Computed values

Crystal  Space group  Case  Method  Result  lab value
WMoSi4  Cmmm  (010) surface, 11.7 Å film  vdW-DF-cx  work function 4.58 eV  -
NaCl-type scandium monoselenide  -  -  PET-OMat-S (machine-learned potential)  volume 20.6 Å³ per atom  volume 20.09 Å³/atom (diffraction)